AM05 run on ordered TiSi0.5Ge0.5 [C2/m, #12], shear strain of +3.6% between the [001] and [010] directions finished: density of states within about 0.2 eV of the Fermi energy = 0.571 states/eV per atom, average Fermi velocity = 3.726 10⁵ m/s, ΔE vs. the undeformed cell = 2.940 meV per atom, τ_shear = 1.867 GPa
r2SCAN meta-GGA run on Ti2AuCuSi4 [P-4m2, #115], pressure: 10 GPa finished: density of states within about 0.2 eV of the Fermi energy = 0.414 states/eV per atom
DFT (PBE) run on Pb2NbSnO6 [P4/mmm, #123] (remark: doubtful: the k-mesh, or the interpolation on it, may be too coarse) finished: density of states within about 0.2 eV of the Fermi energy = 0.340 states/eV per atom
DFT (PBE) run on delta1-MoN, biaxial ε∥ = -3%, (0001) plane finished: density of states within about 0.2 eV of the Fermi energy = 0.538 states/eV per atom, average Fermi velocity = 6.597 10⁵ m/s, ΔE vs. the undeformed cell = 39.06 meV per atom, average in-plane normal stress (+ tensile, − compressive) = -21.44 GPa
DFT-LDA run on CoNiAl2 [P21, #4], pressure: 6 GPa finished: density of states within about 0.2 eV of the Fermi energy = 0.745 states/eV per atom
DFT (PBEsol) run on HfAuGa [P-6m2, #187], biaxial ε∥ = +1.5%, (0001) plane finished: density of states within about 0.2 eV of the Fermi energy = 0.483 states/eV per atom
DFT (PBEsol) run on PtAgCu2 [P2/m, #10] finished: density of states within about 0.2 eV of the Fermi energy = 0.344 states/eV per atom, average Fermi velocity = 7.309 10⁵ m/s
DFT (PBE) run on TiSe2, nanosheet, biaxial in-plane strain ε = -1% finished: density of states within about 0.2 eV of the Fermi energy = 0.297 states/eV per atom, ΔE vs. the undeformed cell = 2.237 meV per atom, average in-plane stress (tensile positive) = -0.698 N/m
DFT-LDA run on Ni2In3 [P-3m1, #164], pressure: 6 GPa finished: density of states within about 0.2 eV of the Fermi energy = 0.305 states/eV per atom
LDA+U run on InMnO3 [P63/mmc, #194], (0001)-layered antiferromagnetic order finished: density of states within about 0.2 eV of the Fermi energy = 0.074 states/eV per atom, largest on-site spin moment = 3.815 Bohr magnetons; vs measured: InMnO3 (P63cm): ordered moment 3.25 μB (for Mn, at 1.5 K, by neutron diffraction, on a powder)
DFT (PBEsol) run on CrTiNbN3 [P3m1] finished: density of states within about 0.2 eV of the Fermi energy = 0.403 states/eV per atom, spin polarisation near the Fermi level = -8.23 %, largest on-site spin moment = 2.220 Bohr magnetons
r2SCAN meta-GGA run on AgTe3 [Im-3m, #229], +1.5% strain applied along the [111] axis (remark: doubtful) finished: density of states within about 0.2 eV of the Fermi energy = 0.392 states/eV per atom, average Fermi velocity = 8.476 10⁵ m/s
optB88-vdW run on CoPd3Ge2Si2 [Pm], at 3 GPa finished: density of states within about 0.2 eV of the Fermi energy = 0.307 states/eV per atom
DFT-LDA run on Fe2CoPd [R3m] finished: density of states within about 0.2 eV of the Fermi energy = 1.101 states/eV per atom, average Fermi velocity = 2.403 10⁵ m/s, spin polarisation near the Fermi level = -61.94 %, largest on-site spin moment = 2.743 Bohr magnetons
DFT-LDA run on Rb2KVF6 [Fm-3m] finished: density of states within about 0.2 eV of the Fermi energy = 0.754 states/eV per atom, spin polarisation near the Fermi level = 100 %, largest on-site spin moment = 1.700 Bohr magnetons
DFT (PBE) run on AgY2Ge2 [P4/mbm], -1% biaxial strain in the (100) plane (remark: doubtful: the average over energy may be far from the value at the Fermi level itself, and can even change the other way) finished: density of states within about 0.2 eV of the Fermi energy = 0.520 states/eV per atom
revPBE run on SrSnSi2 [P4/mmm, #123], pressure: 0.5 GPa finished: density of states within about 0.2 eV of the Fermi energy = 0.444 states/eV per atom
DFT (PBEsol) run on fluorite-type PtIn2 finished: density of states within about 0.2 eV of the Fermi energy = 0.384 states/eV per atom, average Fermi velocity = 11.27 10⁵ m/s, isotropic shear modulus μ (Hill approximation) = 30.43 GPa, Hill-averaged Young's modulus = 83.50 GPa, elastic modulus C11 = 146.0 GPa, elastic modulus C12 = 89.98 GPa
revTPSS run on AuInB2C2 [P-3m1, #164], pressure: 3 GPa finished: density of states within about 0.2 eV of the Fermi energy = 0.189 states/eV per atom
DFT (PBE) run on HgTe [I-4m2, #119] finished: density of states within about 0.2 eV of the Fermi energy = 0.392 states/eV per atom, average Fermi velocity = 11.05 10⁵ m/s
PBE+D3(BJ) run on ReSTe [R3m] finished: density of states within about 0.2 eV of the Fermi energy = 0.740 states/eV per atom, average Fermi velocity = 3.250 10⁵ m/s
DFT-LDA run on In2O [Pn-3m, #224] finished: density of states within about 0.2 eV of the Fermi energy = 0.520 states/eV per atom, elastic modulus C11 = 78.19 GPa, elastic modulus C12 = 52.18 GPa, elastic modulus C44 = -11.52 GPa
RPBE run on ordered In0.5Ga0.5As0.5Sb0.5 [P3m1, #156], ε_biax = +1.6% in the (10-10) plane, all other strains zero finished: density of states within about 0.2 eV of the Fermi energy = 0.089 states/eV per atom
DFT-LDA run on δ-AuSn finished: density of states within about 0.2 eV of the Fermi energy = 0.332 states/eV per atom, average Fermi velocity = 11.45 10⁵ m/s
DFT-LDA run on WP [P-6m2] finished: density of states within about 0.2 eV of the Fermi energy = 0.379 states/eV per atom, average Fermi velocity = 6.850 10⁵ m/s
DFT (PBE) run on KCu4O3 [P4/mmm, #123] finished: density of states within about 0.2 eV of the Fermi energy = 0.665 states/eV per atom
DFT (PBE) run on FeSi [P63/mmc, #194], initially NiAs-type finished: density of states within about 0.2 eV of the Fermi energy = 0.913 states/eV per atom, average Fermi velocity = 3.689 10⁵ m/s
revPBE run on ordered ReSe1.5S0.5, nanosheet, at the lattice parameters of Ta2Se3S finished: density of states within about 0.2 eV of the Fermi energy = 0.690 states/eV per atom, spin polarisation near the Fermi level = 10.51 %, largest on-site spin moment = 0.184 Bohr magnetons
r2SCAN+rVV10 run on Ti2Ru4PtAl3 [R3m, #160], -3% strain applied along the [0001] axis finished: density of states within about 0.2 eV of the Fermi energy = 0.311 states/eV per atom, ΔE vs. the undeformed cell = 12.86 meV per atom, axial stress under uniaxial loading (tensile positive) = -10.20 GPa
DFT (PBE) run on LaAuIn [P-62m, #189] finished: density of states within about 0.2 eV of the Fermi energy = 0.513 states/eV per atom, isotropic shear modulus μ (Hill approximation) = 30.53 GPa, Hill-averaged Young's modulus = 79.96 GPa, elastic modulus C11 = 105.8 GPa, elastic modulus C12 = 37.32 GPa, elastic modulus C13 = 61.85 GPa
DFT (PBEsol) run on Au3Si [Fm-3m, #225] finished: density of states within about 0.2 eV of the Fermi energy = 0.183 states/eV per atom, average Fermi velocity = 11.55 10⁵ m/s
DFT (PBEsol) run on Fe3In [Pm-3m, #221] finished: density of states within about 0.2 eV of the Fermi energy = 0.480 states/eV per atom, average Fermi velocity = 3.064 10⁵ m/s, spin polarisation near the Fermi level = -51.71 %, largest on-site spin moment = 2.354 Bohr magnetons